{"formula": "Zn₃Cd₂S₄Se", "sg": "#160", "case": "on the lattice of Mg2Zn3S4Se", "xc": "PBEsol", "⟨d_NN⟩ [Å]": 2.338, "mean distance between the cadmium site and the 4 closest atoms [Å]": 2.475}
{"formula": "AlBP₂", "sg": "#6", "case": "-0.5% uniaxial strain along [001]", "xc": "PBE", "hole effective mass (harmonic mean over directions) [mₑ]": 0.363, "strain-induced change in total energy [meV/atom]": 0.344, "stress along the uniaxial loading direction (positive for tension) [GPa]": -1.213}
{"formula": "GeInSb3S7", "sg": "P3m1", "xc": "LDA", "hole effective mass (harmonic mean over directions) [mₑ]": 0.733}
{"formula": "Sn₃STe₂", "sg": "#164", "case": "on the lattice of Pb3STe2", "xc": "PBE", "⟨d_NN⟩ [Å]": 3.156, "mean distance between the tin site and the 6 closest atoms [Å]": 3.193}
{"formula": "Ti₃SrBa₂O₉", "sg": "#65", "case": "at 20 GPa", "xc": "PW91", "volume [Å³/atom]": 12}
{"formula": "NbWS₂Se₂", "sg": "#156", "xc": "GFN1-xTB (tight binding)", "lowest q = 0 optical phonon frequency ν_opt (minus sign if imaginary) [cm-1]": 15.46}
{"formula": "wurtzite CdSe", "xc": "Stillinger-Weber (force field)", "bulk elastic modulus [GPa]": 54, "experiment": "bulk modulus = 53 GPa (wurtzite)"}
{"formula": "InSc₂N₃", "sg": "#164", "xc": "r²SCAN", "volume [Å³/atom]": 12}